Simulation summary

Co1 In1 Pd2 in P4/mmm, tetragonal | r²SCAN+SOC | N(E) within ~0.2 eV of E_F: 0.413 states/eV per atom | largest on-site spin moment: 1.969 μ_B | largest single-atom μ_orb (magnitude): 0.086 μ_B
Mn2Ge in P63/mmc, -3% uniaxial strain along [0001] | DFT-LDA | N(E) within ~0.2 eV of E_F: 1.185 states/eV per atom | spin polarization P close to the Fermi level: 8.20 % | largest on-site spin moment: 1.661 μ_B
S1 Sb1 in F-43m, cubic | r²SCAN+D3(BJ) | N(E) within ~0.2 eV of E_F: 0.648 states/eV per atom | average v_F: 6.870 10⁵ m/s | relative energy E_rel (reference: P-3m1 structure): 617.1 meV atom⁻¹
Ti3Sn in Pm-3m, on the lattice of Sc3Sn | r²SCAN | N(E) within ~0.2 eV of E_F: 0.868 states/eV per atom | average v_F: 2.858 10⁵ m/s | spin polarization P close to the Fermi level: -6.61 % | shear modulus (VRH average): 34.22 GPa | Young's modulus E in the Hill approximation: 72.49 GPa | elastic stiffness c11: 59.76 GPa
Mo5 Nb2 in C2/m, monoclinic | optB88-vdW | N(E) within ~0.2 eV of E_F: 0.529 states/eV per atom
O1 Ti2 in P42/mnm, tetragonal | HISS | N(E) within ~0.2 eV of E_F: 0.402 states/eV per atom
Au1 Cd4 in I4/m, tetragonal | DFT-LDA | N(E) within ~0.2 eV of E_F: 0.369 states/eV per atom
Co2 Mg3 Mn1 in P4/mmm, tetragonal, lattice parameters set to MnCo2Tl3 values | GGA-PBEsol | N(E) within ~0.2 eV of E_F: 1.252 states/eV per atom | spin polarization P close to the Fermi level: -66.10 % | shear modulus (VRH average): 25.05 GPa | Young's modulus E in the Hill approximation: 56.89 GPa | elastic stiffness c11: 33.93 GPa | elastic stiffness c12: 19.43 GPa
monoclinic NbTe2 in C2/m, monoclinic, (010) biaxial strain, ε = +4.5% | r²SCAN | N(E) within ~0.2 eV of E_F: 0.437 states/eV per atom | strain energy E_s: 20.68 meV atom⁻¹ | mean biaxial stress (tension positive): 2.503 GPa
Co3 Mn1 in P-6m2, hexagonal, lattice parameters set to Co3Pt values | GGA-PBEsol | N(E) within ~0.2 eV of E_F: 1.451 states/eV per atom | average v_F: 1.853 10⁵ m/s | spin polarization P close to the Fermi level: -36.96 % | largest on-site spin moment: 2.873 μ_B | orbital moment of the most magnetic element: -0.004 μ_B [experimental value: unstrained Co0.75Mn0.25 (alloy, Fm-3m): ordered moment 0.6 μB (for Co, average moment)]
Ag1 Sn1 Zr1 in I4/mmm, tetragonal, lattice parameters set to ZrAgGe values | WC | N(E) within ~0.2 eV of E_F: 0.289 states/eV per atom
Ag1 Au1 Ga2 La1 in P4/nmm, tetragonal, lattice parameters set to LaRhAuGa2 values | optPBE-vdW | N(E) within ~0.2 eV of E_F: 0.622 states/eV per atom